Simulation summary

| compound | space group | case | functional | computed band gap [eV] | experiment |
|---|---|---|---|---|---|
| WSe₃ (tungsten triselenide) | No. 191 | - | HSE03 | 0.00 | - |
| Zn₇S₄Se₃ | No. 160 | - | HSE06 | 2.61 | - |
| RuTiO4 | Cmmm | on the lattice of ZrTiO4 | PBEsol | 0.00 | - |
| LaI₃ (lanthanum triiodide) | No. 176 | - | PW91 | 2.25 | LaI3 (Cmcm): band gap = 3.3 eV |
| Mg₄SSe₃ | No. 160 | - | HSEsol | 3.53 | - |
| IrAl | Pnma | - | LAK | 0.00 | - |
| SnTiSr₂O₆ | No. 87 | +1.2% biaxial strain in the (001) plane | PBE | 2.81 | - |
| SnSe | - | sheet | HSE06@PBE | 1.11 | - |
| cubic trilithium antimonide | - | on the lattice of Li3Bi | WC+SOC | 0.50 | unstrained Li3Sb (β, Fm-3m): band gap = 1.25 eV |
| KSc2TaO6 | P4mm | - | PBE | 1.93 | - |
| AlF3 | Pm-3m | +1.5% biaxial strain in the (111) plane | GW (G₀W₀@PBEsol) | 12.36 | unstrained AlF3 (R-3c): band gap = 11.0 eV (approximate value) |
| Ti₂N₂FBr | - | 2D form, +1% biaxial strain in its plane | PBEsol | 0.51 | - |